Within LDA, MgZr6Sn [P-6m2] is found to have a D(E) averaged from about 0.2 eV below to about 0.2 eV above E_F of 0.758 states/eV per atom.

MgInAlSe4 [I-4] was studied in r²SCAN, where its atomic volume equals 27.5 A^3/atom.

Cu3AlS4 [I-42m] was studied in r²SCAN, where its lattice parameter a equals 5.207 Å, its unit cell dimension c equals 10.56 Å, its crystallographic density D_x equals 4.011 g/cc, its ⟨d_NN⟩ equals 2.265 Å, its shortest Al–neighbor distance in the first coordination shell equals 2.266 Å and its maximum distance from Al to its first-shell neighbors equals 2.266 Å.

Within GGA-PBEsol, Cs2TaSBr5 [I4mm] (remark: doubtful) is found to have an effective mass of electrons of 1.18 mₑ.

Within r2SCAN+D3(BJ)-ATM, Sr2CuInO3S [P4/nmm] (-0.8% biaxial strain in the (001) plane) is found to have a strain-induced change in total energy of 1.259 meV atom⁻¹ and a mean biaxial stress (tension positive) of -1.582 GPa.

As measured, GeO2 (P42/mnm) has a thermal conductivity of 52.9 W/(m K) (film, 1100 nm, along c, 300 K, time-domain thermoreflectance). Within PET-MAD-S 1.6 (machine-learned potential), germanium dioxide [C2/m] is found to have an average κ_L at 300 K of 31.46 W/m·K and a lattice thermal conductivity (κ_xx + κ_yy + κ_zz)/3 at 300 K with one isotope per element of 32.74 W/m·K.

La2YInN [P4/mmm] was studied in PET-OMAD-S (machine-learned potential), where its K_0 equals 72 GPa.

Ti3MgN2 [P63/mmc] was studied in GGA-PBEsol (remark: without LO-TO splitting), where its highest phonon wavenumber at q = 0 (without LO–TO splitting) equals 599 cm-1.

Y3GaAl2N6 [P3m1] was studied in HSE, where its crystallographic density D_x equals 4.583 g/cc, its ⟨d_NN⟩ equals 2.006 Å, its lattice parameter a equals 3.462 Å, its unit cell dimension c equals 16.56 Å and its average Y-site bond length (4 nearest neighbors) equals 2.197 Å.

Within r²SCAN, c-boron phosphide (-3.6% biaxial strain in the (111) plane, other dimensions held) is found to have a ⟨d_NN⟩ of 1.906 Å, a shortest B–neighbor distance in the first coordination shell of 1.906 Å and a maximum distance from B to its first-shell neighbors of 1.944 Å.

Within HSEsol, ZrRuAl2 [F-43m] is found to have a computed smallest direct gap of 0.642 eV.

Within PET-OMat-S (machine-learned potential), Nb2MnRu [Fm-3m] is found to have a formation energy from the elements of -0.14 eV per atom.

HfTi2Cu3 [P-3m1] was studied in GGA-PBEsol (remark: without LO-TO splitting), where its highest phonon wavenumber at q = 0 (without LO–TO splitting) equals 225 cm-1.

Ag2BiAsO6 [C2] was studied in HSE, where its formation energy from the elements equals -0.68 eV per atom.

alpha-vanadium pentoxide (+0.75% shear strain between [010] and [100]) was studied in GGA-PBEsol, where its strain-induced change in total energy equals 0.094 meV atom⁻¹ and its shearing stress equals 0.317 GPa.

Within TASK, LuTaSe4 [P2/c] (-3% uniaxial strain along [010]) is found to have a computed E_gap of 1.15 eV.